Calculated properties

formula; space group; system; measured; functional; remark; result
L12 FePd3; Pm-3m; yttrium dopant on a palladium site, 1-in-24 replacement; -; DFT-PBEsol; -; energy of substitution -1.0 eV
N5NbTi3Zr; R3m; neutral niobium on the zirconium site, 40-atom supercell, referenced to the pure elements; -; DFT-HSE06; doubtful: it includes the strain energy of another functional's geometry; formation enthalpy 1.1 eV
Ni9Ti2Zn; P4/mmm; -; -; DFT-PBEsol; -; "density of states N(E) averaged over approximately E_F ± 0.4 eV 0.867 states/eV per atom; spin polarization ratio near the Fermi energy -16.57 %; maximum spin magnetic moment on a single atom 0.304 μB"
Ni6S2Si; I4mm; aluminum dopant on a silicon site, 1-in-4 replacement; -; PET-OMat-S (machine-learned potential); -; energy of substitution -0.2 eV
BaGa4Pt2Rh; R-3m; copper dopant on a rhodium site, 1-in-4 replacement; -; DFT-HSE06; -; density of states N(E) averaged over approximately E_F ± 0.4 eV 0.298 states/eV per atom
TaMoB; Cmcm; (001) surface, 6.3 Å film; -; DFT-r2SCAN; -; γ_surf 3.6 J m-2
CoRuP2; P21/m; -; -; r2SCAN+rVV10; -; average volume per atom 12 A^3/atom
anti-ThCr2Si2-type BiLa2O2; -; scandium dopant on a lanthanum site, 1-in-10 replacement; -; DFT-r2SCAN; -; density of states N(E) averaged over approximately E_F ± 0.4 eV 0.166 states/eV per atom
Ga4C3; C2/m; -; -; DFT-HSE06; -; "threshold energy for strong absorption (10 per micrometer) 3.173 eV; R at 589 nm 28.50 %; refractive index n (λ = 589 nm) 3.291; extinction coefficient k at 589 nm 0.010; refractive index n (λ = 193 nm) 2.544; extinction coefficient k at 193 nm 2.090"
ScZr8; -; (001) film, t ≈ 9 Å, outermost Sc atoms replaced with Lu; -; DFT-r2SCAN; -; computed VBM–CBM gap 0.0 eV
(010) AgHgIS surface; P2_12_12_1; t_film = 7.6 Å; -; HSEsol; -; computed lowest direct bandgap 2.806 eV
(010) AgNi3Sn3 surface; Cm; t_film = 6.1 Å; -; DFT-HSE06; -; density of states N(E) averaged over approximately E_F ± 0.2 eV 0.370 states/eV per atom
Hg4MgSe5; I-4m2; -; -; DFT-r2SCAN; -; average volume per atom 29 A^3/atom
MnPd6Rh2; C2/m; -; -; mBEEF; "not the ground state; doubtful: it includes the strain energy of another functional's geometry"; E_f -0.1 eV per atom
Al2As3In2P; P-4m2; silicon dopant on a phosphorus site, 1-in-4 replacement; -; r2SCAN+D3(BJ)-ATM; -; "computed max. energy gap near E_F 1.248 eV; computed gap between the highest occupied and lowest unoccupied levels 0.000 eV"
CoCu2Al3; P3m1; neutral C interstitial, 54-atom cell, from the pure elements; -; DFT-PBEsol; -; formation enthalpy 1.0 eV
Co6NbW; Pmm2; -; -; DFT-r2SCAN; doubtful; average volume per atom 12 A^3/atom
BC3Co2Gd2; P1; -; -; PET-OMat-S (machine-learned potential); -; compression modulus 151 GPa
WAlO4; C2/m; -; volume 9.78 Å³/atom (diffraction); DFT-HSE06; -; average volume per atom 10 A^3/atom
O4SiZn2-V; -; gallium dopant on a silicon site, 1-in-4 replacement; -; r2SCAN+rVV10; -; energy of substitution 4.4 eV
(101) Ni2Y3Zn surface; P4/mmm; t_film = 6.5 Å; -; DFT-PBEsol; -; γ_surf 1.5 J m-2
O3W; P4/nmm; -; O3W (P21/c): electron mass 0.9 m_e (298 K, approximate value); DFT-PBEsol; doubtful; effective mass of electrons 0.24 m0
I6MgPb2; C2/m; sheet, 3-layer stack; -; SCAN+rVV10; -; electron affinity 3.6 eV
Ga4PdSr2Zn3; C222; -; -; DFT-PBEsol; -; "unit-cell edge length a 6.169 Å; b 6.192 Å; c 10.34 Å"